crystal & space group & case & theory & remark & V/N [A^3/atom] & lab value \\
\hline
ordered PdGe0.5Si0.5 & P4/mmm & - & SevenNet-l3i5 (machine-learned potential) & doubtful: it relaxed to a cell whose proportions differ from the given one's by over 8% & 15.3 & - \\
pyrochlore Y2Hf2O7 & Fd-3m & +0.5% strain applied along the [110] axis & PET-OMat-S (machine-learned potential) & - & 13.2 & - \\
WMoO6 & P21/m & -0.5% biaxial strain in the (001) plane & SevenNet-0 (machine-learned potential) & - & 14.4 & - \\
Bi2Se3 & Pnma & -4.5% biaxial strain parallel to (010) & PBE+D3(BJ) & - & 26.0 & unstrained Bi2Se3 (Pnma): volume = 28.11 Å³/atom (diffraction) \\
15R-ZnS & - & -1.2% strain applied along the [11-20] axis & PBEsol & - & 19.1 & unstrained ZnS (15-layer polytype, R3m): volume = 19.85 Å³/atom (diffraction) \\
LuNbO4 & Cmmm & - & SevenNet-0 (machine-learned potential) & - & 13.1 & - \\
Ba2ScTaO6 & P4/mmm & - & PBE & - & 14.3 & - \\
cubic BaZrO3 & Pm-3m & - & r2SCAN+rVV10 & - & 14.8 & volume = 14.73 Å³/atom (diffraction) \\
Ni & Im-3m & - & LDA & - & 10.2 & Ni (Fm-3m): volume = 10.94 Å³/atom (293 K, diffraction) \\
ordered AlP0.5As0.5 & R3m & -1% strain applied along the [1-100] axis & PBEsol & - & 21.6 & - \\
wurtzite MgO & P63mc & - & PET-OMAD-S (machine-learned potential) & - & 11.9 & MgO (Fm-3m): volume = 9.44 Å³/atom (diffraction) \\
GeSb2Te4 & I-4m2 & - & SevenNet-l3i5 (machine-learned potential) & - & 32.4 & - \\
Ti2TaVSi8 & C222 & - & rev-vdW-DF2 & - & 13.9 & - \\
zinc-blende Si0.5Ge0.5 & - & - & PBE & - & 22.1 & - \\
NbP & I41md & - & r²SCAN & - & 15.9 & - \\
IrRh2 & P-3m1 & -0.8% biaxial strain in the (0001) plane & PBE & - & 14.1 & - \\
Ag3Cu3Sn2 & Pmm2 & +0.75% biaxial strain parallel to (100) & r²SCAN & - & 16.6 & - \\
Li8TiGeO8 & Amm2 & - & SevenNet-0 (machine-learned potential) & - & 10.1 & - \\
Ca2TiSnO6 & I4/m & - & MACE-MPA-0 (machine-learned potential) & - & 12.2 & - \\
HfTa4C2N3 & R3m & at 8 GPa & PBEsol & - & 10.6 & - \\
YAgF4 & R-3m & - & PBE & - & 15.2 & - \\
PbI2 & Cmce & - & rev-vdW-DF2 & - & 43.2 & PbI2 (R-3m): volume = 41.84 Å³/atom (diffraction) \\
MoAg & P-6m2 & - & PBEsol & - & 15.9 & - \\
HfSn2TiO8 & C2/m & - & PBEsol & - & 11.8 & - \\